Simulation summary

Within PW91, cubic boron nitride (+0.5% (111) biaxial strain) is found to have a mean electron effective mass of 0.39 electron masses.

Within DFT (PBEsol), rock-salt sodium bromide is found to have a mean electron effective mass of 0.31 electron masses.

Within DFT (PBEsol), YScInN₃ in I4mm is found to have a mean electron effective mass of 0.27 electron masses.

Within PBEsol+D3(BJ), CaMgS₂ in P4/mmm is found to have a mean electron effective mass of 0.33 electron masses.

calcite calcium carbonate (uniaxial strain ∥ [0001]: -1.5%) was studied in r2SCAN meta-GGA, where its mean electron effective mass equals 1.79 electron masses.

Within DFT (PBEsol), zinc-blende boron phosphide in F4̄3m is found to have a mean electron effective mass of 0.31 electron masses. In the lab, BP (F-43m) shows an electron mass of 0.67 m_e (zincblende, 300 K).

CaMg₂N₂ (calcium magnesium nitride) in P3̄m1 was studied in DFT (PBE), where its mean electron effective mass equals 0.21 electron masses.

rock-salt lead selenide in Fm3̄m (uniaxial strain ∥ [001]: +1.5%) was studied in WC, where its mean electron effective mass equals 0.12 electron masses. In experiments on unstrained PbSe (Fm-3m), the electron mass is 0.07 m_e (300 K).

Within DFT (PBEsol), TiSiC₂ in P3m1 (remark: doubtful) is found to have a mean electron effective mass of 0.25 electron masses.

ZnS (zinc sulfide) in F4̄3m (lattice fixed to that of ZnSe) was studied in DFT-LDA, where its mean electron effective mass equals 0.12 electron masses. Measurements on unstrained ZnS (zincblende, F-43m) find an electron mass of 0.34 m_e (average mass at zone centre).

InP (indium phosphide) (at 6 GPa) was studied in DFT (PBE), where its mean electron effective mass equals 0.08 electron masses. When InP (zincblende, F-43m) at ambient pressure is measured, the electron mass is 0.08 m_e (298 K).

Within WC, ZnSe (zinc selenide) (uniaxial strain ∥ [001]: -1%) is found to have a mean electron effective mass of 0.09 electron masses. Experiment gives unstrained ZnSe (F-43m) an electron mass of 0.13 m_e.